tetragonal HfZrGeTiO$_8$ (I-4), on the lattice of HfZrGeSiO8 by GGA-PBEsol → C11 448.2 GPa, C12 232.5 GPa, C13 154.7 GPa, C33 354.8 GPa, C44 37.31 GPa
BiMnO3 (R3m), -1% biaxial strain in the (11-20) plane by GGA-PBE → volume per atom 12.8 A^3/atom
monoclinic LaYNb$_2$O$_8$ (C2), +4.5% biaxial strain in the (010) plane by MACE-MPA-0 (machine-learned potential) → volume per atom 14.3 A^3/atom
RuHfSr$_{2}$O$_{6}$ (C2/m) by MACE-MPA-0 (machine-learned potential) (remark: without LO-TO splitting) → highest optical phonon frequency at Γ 727 cm-1
hexagonal manganese antimonide, spins ferromagnetic by RPBE → volume per atom 21.3 A^3/atom [experiment: MnSb (P63/mmc): volume 21.26 Å³/atom (diffraction)]
Mg2SnSiAs4 (I-4), -3% biaxial strain in the (110) plane by DFT-LDA → elastic strain energy 13.20 meV per atom, average in-plane stress (tensile positive) -2.756 GPa
CdSnO2 (P4/nmm) by PBE+D3(BJ) → ΔE$_f$ -1.04 eV per atom
half-Heusler TiCoAs (F-43m) by GGA-PBEsol → ΔE$_f$ -0.91 eV per atom
SnGe10Si (Pm), +1.5% shear strain between [001] and [010] by r²SCAN → elastic strain energy 0.770 meV per atom, σ$_{shear}$ 0.696 GPa
PbSi5C4Ge2 (Pmm2) by AM05 (remark: doubtful: it includes the strain energy of another functional's geometry) → ΔE$_f$ 0.43 eV per atom
rhombohedral LaCuSbCl (R3m) by PET-MAD-S 1.6 (machine-learned potential) → ΔE$_f$ -0.78 eV per atom
orthorhombic WGe$_2$SiO$_8$ (Immm) by PET-MAD-S 1.6 (machine-learned potential) → Hill-averaged shear modulus G$_H$ 141.0 GPa, Hill Young's modulus E$_H$ 355.5 GPa
hexagonal boron antimonide (P6$_3$mc) by GGA-PBEsol (remark: doubtful) → total (electronic + ionic) dielectric constant 11.7
cubic barium zirconate by DFT-LDA → conduction-band effective mass 0.47 m_e
monoclinic InAl$_3$N$_4$ (Cm), -1% uniaxial strain along [001] by GGA-PBEsol → calculated energy gap 2.25 eV
CdHgTe2 (P3m1) by GGA-PBEsol → volume per atom 34.3 A^3/atom